Simulation summary

YCu4Al8 in Immm, neutral V_Al center (10-fold site), relative to the pure elements, supercell of 26 atoms
functional: GGA-PBE
remark: doubtful: it includes the strain energy of another functional's geometry
ΔEf: 0.5 eV

CuGaSSe in Cc, (010) surface, 15.4 Å film
functional: GGA-PBEsol
theoretical electronic band gap: 0.9 eV
experiment: bulk CuGaSSe (I-42d): optical gap 1.92 eV (temperature not clearly stated, probably 77 K, absorption)

Hf5TiC6 in C2/m
functional: GGA-PBEsol
minimum atomic pair distance r_min: 2.236 Å

Sb2SeSTe in P2/m
functional: r2SCANh
theoretical largest eigenvalue gap in the neighborhood of the Fermi level: 1.016 eV
theoretical E_gap (HOMO-LUMO): 1.016 eV

PtCu4 in R-3m, neutral Cu vacancy (next to 9 Cu and 3 Pt), 35-atom cell, Cu-rich
functional: DFT-LDA
ΔEf: 1.3 eV

Ge2SSe in Pmc21, sheet, 3 layers
functional: DFT-LDA
theoretical electronic band gap: 0.9 eV
experiment: bulk Ge2SSe (alloy, Pnma): band gap 1.28 eV (optical absorption)

δ-AuSn in P6_3/mmc, (10-10) face, film thickness 3.8 Å
functional: GGA-PBEsol
mean nearest-neighbour distance: 2.747 Å
vertical distance between the film's topmost and bottommost nuclei: 1.928 Å
minimum atomic pair distance r_min: 2.747 Å

SnGeS2Se2 in P21/m
functional: PBE+D3(BJ)
remark: doubtful
electron effective mass: 0.36 m_e

Hf2ZrTiO8 in Pm, neutral O vacancy (next to 2 Hf and 1 Ti), 24-atom cell, from the pure elements
functional: RPBE
remark: doubtful: it includes the strain energy of another functional's geometry
ΔEf: 4.8 eV

LaBeSbO in P4/nmm
functional: r2SCAN+D4
theoretical largest eigenvalue gap in the neighborhood of the Fermi level: 0.732 eV
theoretical E_gap (HOMO-LUMO): 0.732 eV

CsCl-type IrAl
functional: GGA-PBEsol
unscreened plasma energy averaged over polarisation directions: 4.392 eV
directionally averaged resistivity–mean free path product: 22.95 10⁻¹⁶ Ω m²

Mg2MnSe3 in C2/m, Sb_Se center (site 2 of 2), 1/18 substitution
functional: GGA-PBEsol
remark: doubtful
net magnetic moment of the simulation cell (spin only): 0.001 Bohr magnetons
largest local spin magnetic moment μ_spin: 4.201 Bohr magnetons